First-principles data

## pyrolusite (MnO2), (100) surface plane, t_film = 4.5 Å
PW91 results
remark: not the ground state
EA: 6.50 eV
experiment: MnO2 (β, P42/mnm): electron affinity 5.29 eV (pyrolytic, n-type, high vacuum after heat treatment)

## ordered Si2.5Ge1.5C (#119)
vdW-DF-cx results
electronic DOS in a window of about ±0.2 eV centered on the Fermi energy: 0.084 states/eV per atom

## CdZn3S4, (11-20) film, about 8 Å thick (on the ordered crystal's own axes), with Se for the outermost S
HSE06@PBE results
calculated band-gap energy: 3.24 eV

## Hf1 Ni4 Si4 Zr1 (#65)
MACE-MPA-0 (machine-learned potential) results
formation energy per atom: -0.80 eV per atom

## Hg2 Th1 (#194), (11-20) surface plane, t_film = 4.8 Å
DFT (r2SCAN) results
electronic DOS in a window of about ±0.4 eV centered on the Fermi energy: 1.188 states/eV per atom

## Al1 B1 P2 (#160), (11-20) surface plane, t_film = 5.3 Å
revTPSS results
EA: 3.92 eV

## ordered Hf0.75Zr0.25Al3 (#38)
MACE-MPA-0 (machine-learned potential) results
bulk modulus B_0: 121 GPa

## ZrSiC2 (P63mc), La substituting for Zr, 1 in 8
DFT (PBEsol) results
lattice parameter a: 3.347 Å
cell parameter along the c axis: 11.08 Å
⟨d⟩ from the doped site to its 4 NNs: 2.339 Å
change in cell volume per atom: 1.971 %

## L12 Fe3Ga, (111) surface plane, t_film = 8.3 Å
WC results
remark: doubtful: it includes the strain energy of another functional's geometry
surface energy σ: 2.17 J m-2

## Hg1 Te1 (#154), (10-10) surface plane, t_film = 5.5 Å
WC results
EA: 3.56 eV
experiment: Hg1 Te1 (F-43m): electron affinity 5.5 eV

## 1T-SnSe2, neutral selenium-on-tin antisite defect (Se_Sn), supercell of 27 atoms, under tin-rich conditions
SevenNet-0+D3(BJ) (machine-learned potential) results
defect formation energy: 2.44 eV

## Mg1 S1 Se4 Zn4 (#8), iodine incorporated on the selenium sublattice (I_Se) (site 3 of 4), substituted fraction x = 1/12
PW91 results
remark: doubtful: it includes the strain energy of another functional's geometry
ΔE_sub: 1.91 eV

## Hf1 O8 Ti2 Zr1 (#6), neutral zirconium-on-titanium antisite defect (Zr_Ti) (site 1 of 2), supercell of 24 atoms
DFT (PBEsol) results
average outward displacement of the defect's nearest neighbors: 0.105 Å
largest host-atom relaxation distance: 0.391 Å

## PdNi2 (C2/c), (001) surface, 10.5 Å film
DFT (PBEsol) results
net magnetization: 0.59 μB/atom

## Na1 O3 Ta1 (#63), (100) surface plane, t_film = 3.6 Å
CHGNet 0.3.0 (machine-learned potential) results
surface energy σ: 0.42 J m-2

## FeB, (001) film, about 8 Å thick, with Mn for the outermost Fe
DFT (PBEsol) results
average distance from each atom to its closest neighbor: 1.916 Å
vertical distance between the top and bottom atoms: 6.950 Å
first-neighbor distance from a substitutional site to the film's host atoms: 2.095 Å

## Hf1 N1 Ti1 (#65), (010) surface plane, t_film = 7.5 Å
rev-vdW-DF2 results
remark: doubtful: it includes the strain energy of another functional's geometry
surface energy σ: 2.89 J m-2

## InGaAsSb (R3m), (11-20) surface, 4.4 Å film
DFT (PBEsol) results
IP: 4.97 eV

## HfZrSe4 (P-3m1), neutral Cu interstitial, 24-atom cell
SCAN results
calculated largest gap near E_F: 0.351 eV
calculated ε(lowest unoccupied) − ε(highest occupied): 0.000 eV

## Mg1 O4 Sn1 Zn1 (#26)
HSEsol results
calculated band-gap energy: 3.28 eV

## In1 Mn1 O3 (#194), neutral oxygen-site vacancy (V_O) (4-fold site), supercell of 30 atoms
DFT (PBEsol) results
remark: not the ground state
average outward displacement of the defect's nearest neighbors: -0.061 Å
largest host-atom relaxation distance: 0.088 Å

## Ge3 Si5 Ta2 W2 (#6)
AM05 results
electronic DOS in a window of about ±0.4 eV centered on the Fermi energy: 0.256 states/eV per atom

## Ru, (0001) film, about 8 Å thick, with Fe for the outermost Ru
vdW-DF results
electronic DOS in a window of about ±0.2 eV centered on the Fermi energy: 1.348 states/eV per atom
spin polarization near E_F: -41.44 %
maximum local spin moment: 2.540 Bohr magnetons

## TiO2 (P6222), (10-11) surface, 7.8 Å film
PW91 results
calculated minimum direct band gap: 3.560 eV
experiment: bulk TiO2 (anatase, I41/amd): smallest direct gap 3.98 eV (experiment quoted from earlier work)